Computed values

Task: estimate the PBEsol result for Ni2MoHfSi8 (P2/m, no. 10).
Answer: calculated E_gap 0.00 eV

Task: estimate the r²SCAN result for IrCoW (Imma, no. 74).
Answer: calculated E_gap 0.00 eV

Q: What does r²SCAN+rVV10 give for a sheet of alpha-lead monoxide (number of layers: 1)?
A: The calculated E_gap is 3.05 eV.
Experiment gives bulk PbO (α-PbO litharge, tetragonal, P4/nmm) a band gap of 1.92 eV.

Q: What does LDA give for GaCo2FeTi2 (Cmcm, no. 63)?
A: The calculated E_gap is 0.00 eV.

Task: estimate the PBE result for the (100) facet of Ag (elemental silver) (C2/m, no. 12) (t_film = 10.3 Å).
Answer: calculated E_gap 0.00 eV
In the lab, bulk Ag (phase not stated) shows a band gap of 0 eV (a metal, no gap).

Task: estimate the HSE06@PBE result for rh-indium sesquioxide.
Answer: calculated E_gap 2.40 eV
In the lab, In2O3 (R-3c) shows a band gap of 3.0 eV (corundum type, approximate).

Q: What does AM05 give for Al2GaInO6 (Cm, no. 8)?
A: The calculated E_gap is 2.36 eV.

Q: What does HSE06 give for a sheet of Bi3Sb3Se3Te2S4?
A: The calculated E_gap is 1.26 eV.

Task: estimate the PBEsol result for pyrite platinum diphosphide.
Answer: calculated E_gap 1.18 eV

Task: estimate the HSE06 result for the (11-20) surface of wurtzite BeTe (P63mc) (16.0 Å film).
Answer: calculated E_gap 2.94 eV
In the lab, bulk BeTe (F-43m) shows a band gap of 2.8 eV (indirect).

Q: What does HSE06+D3(BJ)-ATM give for a sheet of SnO (Pmn21) (4 layers)?
A: The calculated E_gap is 2.29 eV.
In the lab, SnO (P4/nmm) shows an optical gap of 4.2 eV (nanostructure, 1 layer, electron energy-loss onset).

Q: What does r²SCAN give for epsilon-Sn2Au?
A: The calculated E_gap is 0.00 eV.
Experiment gives it a band gap of 0 eV (a metal, no gap).